Benchmark for C4H14N2O10Te2V2 (P-1)

Volume: expt.: 10.01 Å³/atom (100 K, diffraction) | calculated: r²SCAN+U+rVV10 9.66 Å³/atom